At the r2SCAN meta-GGA level, Ti2TaC3 [Cmmm] shows a bulk modulus of 292 GPa.

At the r2SCAN meta-GGA level, CuNbO₃ [C2/m] shows a bulk modulus of 94 GPa.

According to DFT (PBEsol), LiLaO₂ [P2₁/c] has a bulk modulus of 107 GPa.

At the r2SCAN meta-GGA level, SmNi₄Sn₂ [I4/mcm] shows a bulk modulus of 136 GPa.

According to r2SCAN meta-GGA, GdAg₂₄Rh₇F₄₈ [P1̄] has a bulk modulus of 58 GPa.

According to r²SCAN+rVV10, As₂SeS₂ [C2/m] has a bulk modulus of 24 GPa.

At the r2SCAN meta-GGA level, Sc18Hf4Zn41 [P3] shows a bulk modulus of 90 GPa.

According to r2SCAN meta-GGA, RuRh3P3 [Pnma] has a bulk modulus of 213 GPa.

According to r²SCAN+rVV10, KGaAl₄O₂N₄ [I4̄m2] has a bulk modulus of 145 GPa.

According to r2SCAN meta-GGA, YNiGa₂ [Cmcm] has a bulk modulus of 100 GPa.

According to r2SCAN meta-GGA, Ti₂Ta₂SiB₆ [P6̄m2] has a bulk modulus of 258 GPa.

In experiments on ZnP2 (P43212), the bulk modulus is 62.91 GPa (listed as experimental). According to r2SCAN meta-GGA, zinc diphosphide [P2₁/c] has a bulk modulus of 78 GPa.